With GGA-PBEsol, we obtain for Ti₇IrSi₈ in Pm (+0.5% biaxial strain in the (001) plane) a unit-cell edge length a of 4.965 Å, a unit-cell edge length b of 3.707 Å, a c of 12.53 Å, a ρ_calc of 5.417 g/cm³, a nearest-neighbor distance averaged over all atoms of 2.476 Å and a shortest Ti–neighbor distance in the first coordination shell of 2.504 Å.
With LAK, we obtain for CSi₂O₆ in C2 (remark: doubtful: it includes the strain energy of another functional's geometry) a formation energy of -2.3 eV/atom.
With DFT-LDA, we obtain for HfZrNi2Si4 in Pm (+3% biaxial strain in the (001) plane, other dimensions held) a calculated VBM–CBM gap of 0.0 eV.
With PET-MAD-S 1.6 (machine-learned potential), we obtain for NbW₂ in I4/mmm (-1.6% biaxial strain in the (001) plane) an average volume per atom of 16 Å^3/atom.
Calculations on Cd7ZnS8 in P3m1 (-0.8% biaxial strain in the (11-20) plane) with DFT-LDA yield a directionally averaged hole effective mass (harmonic mean) of 0.302 m_e, a strain energy per atom of 0.841 meV/atom and an average in-plane normal stress (+ tensile, − compressive) of -0.706 GPa.
With DFT-LDA, we obtain for rock-salt VC in Fm-3m an average volume per atom of 9 Å^3/atom. Experiment gives it a volume of 9.14 Å³/atom (diffraction).
Calculations on CoGeH₃ in Cmcm (at 4 GPa) with DFT-LDA yield an average volume per atom of 8 Å^3/atom.
With LAK, we obtain for W₃GeSi₅ in Fmm2 (-3% uniaxial strain along [001], other dimensions held) (remark: doubtful) a density of states N(E) averaged over approximately EF ± 0.2 eV of 0.065 states/eV per atom.
Calculations on SrPbTi₂O₆ in Fm-3m with r²SCAN (remark: doubtful) yield a directionally averaged hole effective mass (harmonic mean) of 1.019 m_e.
With r²SCAN, we obtain for AsGaSe2Te in Cm (remark: doubtful: it includes the strain energy of another functional's geometry) a formation energy of -0.2 eV/atom.
Calculations on HfSSe in P3m1 (+0.75% uniaxial strain along [1-100]) with PBE+D3(BJ) yield a strain energy per atom of 0.466 meV/atom and a uniaxial stress σ (positive in tension) of 0.929 GPa.
With GGA-PBEsol, we obtain for CuV2Se4 in Fd-3m a density of states N(E) averaged over approximately EF ± 0.4 eV of 0.776 states/eV per atom, a DOS spin polarization near EF of 83.81 % and a largest local spin magnetic moment μ_spin of 1.583 μB.
Calculations on CoNi₂ in P-3m1 (+2.25% shear strain between [1-100] and [0001]) with r²SCAN yield a density of states N(E) averaged over approximately EF ± 0.2 eV of 1.010 states/eV per atom, a mean carrier speed at the Fermi energy of 3.578 10⁵ m/s, a DOS spin polarization near EF of -72.86 %, a largest local spin magnetic moment μ_spin of 1.915 μB, a strain energy per atom of 1.214 meV/atom and a shear component of the stress tensor of 1.643 GPa.
Calculations on cadmium indium selenide in Aem2 with HSE06@PBE yield a calculated VBM–CBM gap of 1.5 eV. Experimentally, CdIn2Se4 (P-42m) has a band gap of 1.55 eV (photocurrent spectral response in a photoelectrochemical cell).
With GGA-PBEsol, we obtain for TiVO₄ in I-4m2 (started as Imm2) (remark: doubtful: it includes the strain energy of another functional's geometry) a formation energy of -2.8 eV/atom.
With PET-MAD-S 1.6 (machine-learned potential), we obtain for ZrGeO4 in I41/a (+2.4% biaxial strain in the (110) plane, other dimensions held) a strain energy per atom of 17.45 meV/atom and an average in-plane normal stress (+ tensile, − compressive) of 10.48 GPa.
Calculations on Cr4ZnSiC2 in P-6m2 with SevenNet-l3i5 (machine-learned potential) yield an isotropic shear modulus μ (Hill approximation) of 51.41 GPa, an E_Hill of 141.1 GPa, a C11 of 225.7 GPa, a C12 of 126.5 GPa, a C13 of 161.2 GPa and a C33 of 376.6 GPa.
With PBE+D3(BJ), we obtain for KLaSn2O6 in P4/mmm an electron effective mass of 0.20 m_e.
With GGA-PBE, we obtain for Mg₆ZnO₇ in R-3m (+0.8% uniaxial strain along [0001]) a unit-cell edge length a of 3.010 Å, a c of 52.04 Å, a ρ_calc of 3.944 g/cm³, a nearest-neighbor distance averaged over all atoms of 2.129 Å, a shortest Mg–neighbor distance in the first coordination shell of 2.114 Å and a longest Mg bond length in the first coordination shell of 2.132 Å.
With PET-OMat-S+D3(BJ) (machine-learned potential), we obtain for 1T-hafnium(IV) selenide (+1.5% shear strain between [11-20] and [0001]) (remark: without LO-TO splitting) a top zone-centre optical mode of 220 cm⁻¹.
Calculations on Li₂AuSb in F-43m with GGA-PBEsol yield a lowest zone-center optical phonon frequency (negative if imaginary) of 92.65 cm⁻¹.
Calculations on ZrTi2VO8 in Cmm2 with GGA-PBE yield a net spin moment of 0.1 μB per atom.
Calculations on Pb₂HgCl₆ in I4/mmm with RPBE yield a calculated lowest direct bandgap of 2.112 eV.
Calculations on HgSnSe2 in R-3m with GGA-PBE yield an average volume per atom of 26 Å^3/atom.
With r²SCAN, we obtain for disodium carbonate in C2/m (+3.6% biaxial strain in the (100) plane) an electron effective mass of 0.61 m_e.
With PBE+rVV10L, we obtain for ordered In₀.₇₅Ga₀.₂₅Se₀.₇₅S₀.₂₅ in P3m1 a calculated lowest direct bandgap of 0.396 eV.
Calculations on ZrTaCu₂ in P4mm (at 6 GPa) with r²SCAN yield a calculated VBM–CBM gap of 0.0 eV.
With PET-OMAD-S (machine-learned potential), we obtain for β-copper tetraiodomercurate in I-42m a C44 of 9.72 GPa, a Voigt-Reuss-Hill Poisson ratio ν_VRH of 0.301, a polycrystalline longitudinal elastic wave velocity vl of 2.172 km/s, a polycrystalline transverse sound velocity of 1.158 km/s and a θD^el of 121.5 K.
With GGA-PBE, we obtain for Sr2RuSnO6 in C2/m (+3% uniaxial strain along [001]) a density of states N(E) averaged over approximately EF ± 0.2 eV of 0.502 states/eV per atom, a DOS spin polarization near EF of -99.75 %, a largest local spin magnetic moment μ_spin of 1.397 μB, a strain energy per atom of 6.995 meV/atom and a uniaxial stress σ (positive in tension) of 5.897 GPa.
With GGA-PBE, we obtain for CaZn₂NSb in Pmmm (at 4.5 GPa) a density of states N(E) averaged over approximately EF ± 0.2 eV of 0.271 states/eV per atom.
With r²SCAN, we obtain for mercury gallium sulfide in Aem2 a formation energy of -0.7 eV/atom.
Calculations on Pb5HgS6 in P-6m2 with HSE06@PBE yield a calculated VBM–CBM gap of 0.6 eV.